HfFe6Ge6 (P6/mmm): calculated and measured properties

Lattice constant a
- experiment: 5.045 Å (X-ray diffraction)
- experiment: 5.025 Å (diffraction)
- experiment: 5.059 Å (powder X-ray diffraction)
- experiment: 5.016 Å (diffraction)
- calculated, DFT (PBEsol): 4.965 Å
- calculated, DFT (PBE): 5.055 Å

Lattice constant c
- experiment: 8.015 Å (diffraction)
- experiment: 8.032 Å (X-ray diffraction)
- experiment: 8.046 Å (powder X-ray diffraction)
- calculated, DFT (PBE): 8.082 Å
- calculated, DFT (PBEsol): 7.951 Å

Volume
- experiment: 13.48 Å³/atom (diffraction)
- experiment: 13.47 Å³/atom (diffraction)
- calculated, r2SCAN meta-GGA: 13.81 Å³/atom
- calculated, DFT (PBE): 13.76 Å³/atom
- calculated, MACE-MPA-0 (machine-learned potential): 13.79 Å³/atom
- calculated, PET-OMat-S (machine-learned potential): 13.72 Å³/atom
- calculated, DFT (PBEsol): 13.06 Å³/atom